formula & space group & case & functional & result & lab value \\
\hline
Fe3Co4Ge2 & P-3m1 & (10-11) surface & DFT-r2SCAN & surface energy γ 2.40 J/m2 & - \\
Y5Se3 & Pnma & (100) surface & DFT-r2SCAN & WF 3.03 eV & - \\
Cu$_{8}$Al$_{7}$TiO$_{16}$ & R$\bar{3}$m & - & B3LYP & cell volume per atom 10.5 Å3/atom & - \\
Na$_{2}$CO$_{3}$ & P6$_{3}$/mmc & - & r²SCAN+rVV10 & cell volume per atom 11.7 Å3/atom & Na2CO3 (C2/m): volume = 11.39 Å³/atom (110 K, diffraction) \\